| Compound | Symmetry | System | Theory | Remark | Result | observed |
|---|---|---|---|---|---|---|
| Na3Fe2O5 | P1 | - | r²SCAN | - | average volume per atom 12.7 Å3/atom | - |
| Cs2WO4 | Fd-3m | - | r²SCAN | - | total magnetic moment per atom 0.00 μB/atom | - |
| K2TlScF6 | F-43m | - | r²SCAN | - | r2SCAN electronic dielectric constant 2.33 | - |
| Tl2PbMo2O8 | R-3m | - | r²SCAN | - | ΔH_f -1.79 eV atom⁻¹ | - |
| O'3-NaNiO2 | - | - | r2SCAN+U | - | site magnetic moment (max.) 1.00 μ_B | ordered moment = 1 μB (monoclinic Jahn-Teller distorted layered structure, powder, for Ni, neutron diffraction) |
| MnF4 | P-1 | - | r2SCAN+U | the magnetic order is undecided | site magnetic moment (max.) 2.37 μ_B; μ_0M 0.00 T; ferromagnetic stabilization energy relative to the lowest competing magnetic order -3.1 meV per magnetic atom | - |
| Mo2CdAs2 | R-3 | - | r2SCAN+rVV10 | - | ΔH_f -0.10 eV atom⁻¹ | - |
| namansilite (NaMnSi2O6) | - | - | r²SCAN | - | D_calc 3.60 g/cc; formation energy with respect to competing phases -14 meV atom⁻¹; cohesive energy of the solid 5.74 eV atom⁻¹ | density = 3.61 g/cm³ (namansilite (pyroxene)) |
| YCoSn | Pnma | - | r²SCAN | - | ΔH_f -0.50 eV atom⁻¹ | - |
| Ba2BiNbN2 | C2/m | spin polarisation off | r2SCAN+rVV10 | - | D_calc 5.41 g/cc; cohesive energy of the solid 4.93 eV atom⁻¹ | - |
| Tl2InGaTe4 | I-42m | - | HSE06 | - | total magnetic moment per atom 0.00 μB/atom | - |
| BaY2Se4 | C2/m | - | HSEsol | - | ΔH_f -2.23 eV atom⁻¹ | - |
| MnNbS3 | R32 | - | r2SCAN+rVV10 | - | maximal altermagnetic spin-splitting energy 0.39 eV; average altermagnetic spin splitting 0.063 eV; energy of the lowest non-altermagnetic order relative to the lowest altermagnetic order 5.4 meV per magnetic atom | - |
| cubic Rb2SnBr6 | - | - | evGW0 | - | calculated band gap 3.51 eV | - |
| VWPt2 | P4/mmm | - | r²SCAN | - | modulus of elasticity in shear 155 GPa; Young's modulus (Y) 391 GPa | - |
| Fe3ZrN4 | Pm-3m | double counting: following, kelvin: 600 | PBEsol+DMFT at 600 K | - | percentage of magnetic-ion-derived states at the poorer edge of the DMFT gap E_g, reported as 0 if E_g is zero or set by a wide band 0.0 % | - |
| ZnFeF4 | Cmmm | - | r2SCAN+U | - | average volume per atom 11.9 Å3/atom | - |
| Lu2IrO5 | C2/m | - | r²SCAN | - | D_calc 10.17 g/cc; cohesive energy of the solid 6.46 eV atom⁻¹ | - |
| Rb3CoCl5 | P222_1 | - | r2SCAN+U+rVV10 | - | average volume per atom 28.2 Å3/atom | - |
| NdTe | Fm-3m | - | GGA-PBE | 4f moments left out | total magnetic moment per atom 0.00 μB/atom | - |
| (C2H6O2Se)(CH4O2Se) | P1 | - | r2SCAN+D4 | - | D_calc 2.30 g/cc; formation energy with respect to competing phases 287 meV atom⁻¹ | - |
| Na2O2 | P6_3/mmc | - | GGA-PBE | - | total magnetic moment per atom 0.00 μB/atom | - |
| Eu(OH)3 | Pmn2_1 | - | r2SCAN+rVV10 | - | ΔH_f -1.86 eV atom⁻¹ | Eu(OH)3 (P63/m): formation enthalpy = -1332 kJ/mol, or -1.972 eV/atom (298 K) |
| Ba2Zn2TiN4 | P42/mcm | - | r2SCAN+rVV10 | - | formation energy with respect to competing phases 141 meV atom⁻¹ | - |